compound & symmetry & system & functional & volume [Å³/atom] & measured \\
\hline
NaAuS$_2$ & C2/m & - & HSE06 & 23 & - \\
NaCl & I4/mcm & - & r²SCAN & 30 & NaCl (Fm-3m): volume = 22.43 Å³/atom (298 K, diffraction) \\
TlLuF6 & P-6 & - & r²SCAN & 13 & - \\
Mg$_3$Pd$_4$Pt$_2$Cu$_3$ & P$\bar{4}$m2 & no spin & r²SCAN & 14 & - \\